DFT results

Calculations on GaAl₂In₃S₂Se₄ (Cm) with SevenNet-l3i5+D3(BJ) (machine-learned potential) yield a volume of 26.0 Å³/atom.
When AlAs (F-43m) is measured, the volume is 22.67 Å³/atom (diffraction). With SevenNet-l3i5 (machine-learned potential), we obtain for wurtzite AlAs (P63mc) a volume of 23.5 Å³/atom.